Simulation summary

Crystal; Space group; Case; Method; Volume [Å³/atom]; expt.
Ni5MgAs4; Amm2; -; r2SCAN+rVV10; 14; -
ZnZrO3; R3m; -; r²SCAN; 12; -
HfRhAg3O5; P-31m; -; r²SCAN; 14; -
Bi2AgSbO6; P-1; -; r2SCAN+rVV10; 14; -
BeGe2P2; P1; -; r2SCAN+rVV10; 18; -
TiSi2O5; P-1; -; r2SCAN+U; 13; -
Bi6IrO12; R-3; -; HSE06; 14; -
Ba5CAs2; P21; -; r²SCAN; 39; -
AlMnRe4B2; P-6m2; -; r²SCAN; 13; -
BF6P; P21; -; r2SCAN+rVV10; 14; -
Mg6Sb3P; Ia-3; -; r2SCAN+rVV10; 27; -
Gd2Ca2O5; P-3; -; r²SCAN; 15; -
CoMnW2B2; Pmn21; -; r²SCAN; 10; -
Ba2Ru2ZnSb4; P2/m; -; r²SCAN; 27; -
GaZnPO; Pna21; -; r2SCAN+rVV10; 15; -
BiSr3O5; P1; -; r²SCAN; 18; -
HfCaGe2; P21/m; -; r²SCAN; 21; -
Ho2CrO2S4; P-3m1; -; r2SCAN+rVV10; 18; -
Ge2SiP4; P2/m; -; r2SCAN+rVV10; 22; -
PtSnO6C; P21; -; r2SCAN+rVV10; 12; -
Ti2NbO5; P-1; -; r2SCAN+U; 12; -
AgK3Te2; Ibam; -; r²SCAN; 43; -
NbLa2Ba2As5; I4/mmm; -; r²SCAN; 30; -
Al6CrTi17; Amm2; -; r²SCAN; 17; -
Sr2NbN3; C2/c; no spin; r²SCAN; 18; -
InCsTe2; I4/mcm; -; r2SCAN+rVV10; 39; InCsTe2 (C2/c): volume 42.56 Å³/atom (293 K, diffraction)
NbZrS3; P1; -; r2SCAN+rVV10; 19; -
SiCO4; Pmn21; -; r2SCAN+rVV10; 14; -
RuAuO2; C2/m; -; r²SCAN; 12; -
GaC3N5; P2/m; -; r2SCAN+rVV10; 14; -
Ga5Cu2O2N; Cc; -; r²SCAN; 14; -
LuFeC; P42/mmc; -; r²SCAN; 15; -